Simulation summary

formula & space group & system & theory & remark & result & experiment \\
\hline
NbW3Se7Te & P3m1 & uniaxial [1-100] strain of -1.5% & HSE12 & - & calculated band gap 0.00 eV & - \\
WCo3Al2 & P4/mmm & - & PBEsol & - & formation energy -0.42 eV/atom & - \\
CsCl3 & R-3m & - & PBEsol & - & volume 47.0 Å³/atom & - \\
RuCo2NiAl2 & P3m1 & - & LDA & doubtful & volume 11.3 Å³/atom & - \\
Lu2YAlO6 & R-3 & on the lattice of La2YAlO6 & r2SCAN & - & mean electron effective mass 0.48 m_e & - \\
Ba3PbO5 & P-43m & - & MACE-MPA-0 (machine-learned potential) & - & formation energy -2.19 eV/atom & - \\
CsPrCdSe3 & Cmcm & under biaxial strain of -1% in the (001) plane & PBEsol & - & volume 31.4 Å³/atom & unstrained CsPrCdSe3 (Cmcm): volume 32.43 Å³/atom (153 K, diffraction) \\
AuNiIn2 & P3m1 & - & PBEsol & - & density 10.68 g/cm³; mean distance to the nearest neighbour 2.642 Å; lattice constant a 3.234 Å; lattice constant c 8.333 Å; mean distance from the Ni site to its 6 nearest neighbours 2.572 Å & - \\
Si4Ge3Sn & Amm2 & at a pressure of 4 GPa & HSE06 & - & lattice constant a 3.936 Å; lattice constant b 7.903 Å; lattice constant c 11.17 Å; density 4.292 g/cm³; mean distance to the nearest neighbour 2.390 Å; shortest distance from Sn to its first shell of neighbours 2.500 Å & - \\
Zr2Ru6C & Fm-3m & - & PET-MAD-S 1.6 (machine-learned potential) & - & lowest optical phonon at the zone centre (negative if imaginary) 87.97 cm⁻¹ & - \\
In2Se & C2/m & under biaxial strain of +2.4% in the (100) plane & PBEsol & - & lattice constant a 11.82 Å; lattice constant b 4.452 Å; lattice constant c 8.152 Å; density 6.386 g/cm³; mean distance to the nearest neighbour 2.814 Å; shortest distance from Se to its first shell of neighbours 2.767 Å & unstrained In2Se (phase not stated): density 6.17 g/cm³ \\
Pb2SnSiP4 & I-4 & - & PET-OMAD-S (machine-learned potential) & - & volume 24.4 Å³/atom & - \\
Y4HfRh5 & P4/mmm & - & MACE-MPA-0 (machine-learned potential) & - & volume 19.8 Å³/atom & - \\
In3AlAs4 & P1 & - & PBEsol & - & volume 26.8 Å³/atom & - \\
AgIn3As2Te2 & P-4m2 & - & r2SCAN & - & lattice constant a 4.412 Å; lattice constant c 12.81 Å; density 5.709 g/cm³; mean distance to the nearest neighbour 2.703 Å & - \\
Y3P2 & R-3m & - & PBEsol & - & formation energy -1.31 eV/atom & - \\